Calculated properties

[PBEsol+SOC] NiInLi2F8 (Cmmm), under an applied pressure of 3 GPa: magnetization M = 0.1 μB per atom
[TASK] PtMnSe3S (Pm), UUD spin structure: magnetization M = 0.2 μB per atom
[DFT-r2SCAN] NiCu5Cr2 (I4/mmm): magnetization M = 1.1 μB per atom
[HISS] Co3MnHf2 (P6_3/mmc) (remark: not the ground state): magnetization M = 1.0 μB per atom
[PBEsol+SOC] 2H-NiCsF3, AFM stacking of FM (0001) layers: magnetization M = 0.0 μB per atom; vs experiment: NiCsF3 (phase not stated): saturation moment per atom 0.12 μB (4.2 K, not the form ordering near 2.7 K)
[DFT (LDA)] Fe2CoMn3 (P2/m), on the lattice of Fe2CoPt3 (remark: doubtful): magnetization M = 0.1 μB per atom
[DFT-PBEsol] AgNiPd6 (P4/mmm), uniaxially strained by -0.5% along [001] (remark: doubtful): magnetization M = 0.2 μB per atom
[DFT (LDA)] Ni2SiO4 spinel: magnetization M = 0.6 μB per atom
[TM] MnSrSeO6 (P312): magnetization M = 0.3 μB per atom
[TASK] EuFCl (P4/nmm), uniaxially strained by +1% along [001]: magnetization M = 2.3 μB per atom
[DFT-r2SCAN] Zr2Mo2CrC5 (R3m), +2% uniaxial strain along [0001], other dimensions held: magnetization M = 0.2 μB per atom
[DFT-PBEsol] PtCo2Fe5 (R3m): magnetization M = 2.1 μB per atom
[DFT-r2SCAN] Ga2Rh4CrAl (P4/mmm), under an applied pressure of 12 GPa: magnetization M = 0.0 μB per atom
[DFT-PBEsol] Ru5Co3Ni2 (Amm2), Amm2-ordered, unlike-pair fraction 50%: magnetization M = 0.2 μB per atom
[LDA (VWN)+U] Zr2TiVS8 (P-3m1), at 2 GPa: magnetization M = 0.1 μB per atom
[DFT-r2SCAN] GdKTe2 (R-3m), uniaxially strained by +1.5% along [1-100]: magnetization M = 1.8 μB per atom
[DFT-r2SCAN] BaLaCoRuO6 (I-4): magnetization M = 0.6 μB per atom
[DFT-r2SCAN] Sc2IrCo (I41/amd): magnetization M = 0.1 μB per atom
[DFT-HSE06] Al4PtCo3 (Pmmm), with the lattice vectors of Ru3PtAl4: magnetization M = 0.4 μB per atom
[DFT-r2SCAN] Fe2AgSbTe4 (Aem2) (remark: not the ground state): magnetization M = 0.9 μB per atom
[mBEEF] MnMg4STe4 (I-4): magnetization M = 0.5 μB per atom
[BEEF-vdW] FeRh4 (R-3m): magnetization M = 0.5 μB per atom
[DFT-r2SCAN] Ni7Nb (Fm-3m), with the lattice vectors of NbRh7: magnetization M = 0.3 μB per atom
[HSE06+D3(BJ)] NbVSe4 (Pm): magnetization M = 0.3 μB per atom
[TM] PtVS3Se (P3m1), ferromagnetic order: magnetization M = 0.2 μB per atom
[DFT-PBEsol] GaCo4Pt4 (I4/mmm): magnetization M = 0.9 μB per atom
[MS1] FeCoPt (Pnma): magnetization M = 1.7 μB per atom
[DFT-r2SCAN] triple perovskite Nb2NiBa3O9: magnetization M = 0.1 μB per atom; vs experiment: saturation moment per atom 0.1467 μB (polycrystal, in a saturating field, 1.4 K, high-field DC magnetization)
[PBEsol+SOC] FeTi2N (R-3m): magnetization M = 0.3 μB per atom
[DFT-HSE06] LaFeO3 (Imma), +0.8% biaxial strain in the (001) plane: magnetization M = 1.0 μB per atom; vs experiment: unstrained LaFeO3 (orthorhombic perovskite, Pnma): saturation moment per atom 0.0088 μB (single crystal, in a saturating field, weak ferromagnetic moment of canted antiferromagnet, bulk)
[vdW-DF-C09] CdVI4 (C2/m): magnetization M = 0.5 μB per atom
[DFT-PBEsol] InGaFe6 (P4/mmm): magnetization M = 1.7 μB per atom